At the HSE06@PBE level, the (11-20) surface of wurtzite AlN [P63mc] (9.4 Å film) shows a calculated lowest direct bandgap of 4.231 eV. Experiment gives bulk AlN (wurtzite, P63mc) a band gap of 6.0 eV (300 K).
At the PBE level, the (010) surface of In2GaAlAs4 [Cm] (t_film = 4.2 Å) shows a calculated lowest direct bandgap of 1.766 eV.
According to HSE06, SnGeSeTe [R3m] has a calculated lowest direct bandgap of 0.697 eV.
At the rVV10 level, an atomically thin sheet of Sn2PtS3Se3 [Cm] (number of layers: 2) shows a calculated lowest direct bandgap of 0.991 eV.
According to HSE06@PBE, the (11-20) surface of InAlPSb [R3m] (t_film = 4.3 Å) has a calculated lowest direct bandgap of 2.437 eV.
At the HSE06@PBE level, the (11-20) surface of CdZnS2 [P3m1] (4.0 Å film) shows a calculated lowest direct bandgap of 3.659 eV.
At the HSE06 level, BaHCl [P4/nmm] shows a calculated lowest direct bandgap of 4.605 eV.
At the HSE06@PBE level, the (010) surface of HfZrO4 [P2_1/m] (t_film = 3.6 Å) shows a calculated lowest direct bandgap of 5.650 eV.
According to HSE06@PBE, a sheet of Hf3ZrSe8 [P-3m1] (1 layer) has a calculated lowest direct bandgap of 1.259 eV.
According to HSE06@PBE, HfSSe [Cm] has a calculated lowest direct bandgap of 1.498 eV.
According to HSE06, the (100) surface of Cs3Rb3Cl3IBr2 [Cmm2] (t_film = 8.7 Å) has a calculated lowest direct bandgap of 4.668 eV.
According to LDA, the (110) surface of theta-Al2O3 [C2/m] (11.3 Å film) has a calculated lowest direct bandgap of 2.667 eV. Measurements on bulk Al2O3 (α (sapphire), R-3c) find a band gap of 8.8 eV.
At the r2SCAN+rVV10 level, an atomically thin sheet of CdI2-type MgCl2 (number of layers: 2) shows a calculated lowest direct bandgap of 6.796 eV. Experimentally, bulk MgCl2 (R-3m) has a band gap of 7.5 eV (estimated from Cl K X-ray emission and absorption spectra).
According to RPBE, the (11-20) surface of Li2ClI [R-3m] (t_film = 4.0 Å) has a calculated lowest direct bandgap of 4.738 eV.
At the HSE06@PBE level, the (110) surface of CsCl-type CsBr (t_film = 15.0 Å) shows a calculated lowest direct bandgap of 5.063 eV. As measured, bulk CsBr (Pm-3m) has a band gap of 7.3 eV.
At the PBEsol level, the (110) surface of monoclinic Ga2O3 (t_film = 9.0 Å) (remark: doubtful: the cells may differ in a second way, such as a distortion that only some of them made, so their differences needn't come from the stated change) shows a calculated lowest direct bandgap of 1.812 eV. In the lab, bulk Ga2O3 (β, C2/m) shows a smallest direct gap of 4.9 eV (ARPES).
At the HSEsol level, the (11-20) surface of Hg2SeTe [R3m] (t_film = 11.2 Å) shows a calculated lowest direct bandgap of 0.887 eV.
According to PBE, the (10-10) surface of 2H-SiC (d_slab = 5.4 Å, hydrogen termination) has a calculated lowest direct bandgap of 3.484 eV. In experiments on bulk SiC (3C, F-43m), the smallest direct gap is 5.8 eV (X5v-X1c critical point transition, assigned with band calculation, reflectivity).
At the SCAN level, the (11-20) surface of In3Ga2As3Sb2 [R3m] (t_film = 8.8 Å) shows a calculated lowest direct bandgap of 0.894 eV.
At the HSE06@PBE level, the (0001) surface of SnO2 [P3_121] (t_film = 8.5 Å) shows a calculated lowest direct bandgap of 3.367 eV. In the lab, bulk SnO2 (P42/mnm) shows a band gap of 3.62 eV (300 K).
According to PBEsol, the (110) surface of NaSbO2 [C2/c] (t_film = 9.2 Å) has a calculated lowest direct bandgap of 1.732 eV.
According to revTPSS, a (11-20)-oriented slab of LaCuO2 (roughly 8 Å in thickness, outermost La sites occupied by In) has a calculated lowest direct bandgap of 1.397 eV.
At the PBE0@PBE level, NaCl-type SrSe shows a calculated lowest direct bandgap of 4.510 eV. Experiment gives SrSe (Fm-3m) a smallest direct gap of 4.47 eV (NaCl type, single crystal, 2 K, direct gap at X point).
According to HSE06@PBE, the (111) surface of c-Si (d_slab = 6.3 Å, hydrogen termination) has a calculated lowest direct bandgap of 2.766 eV. In experiments on bulk Si (Fd-3m), the smallest direct gap is 3.37 eV (0 K, at Gamma point).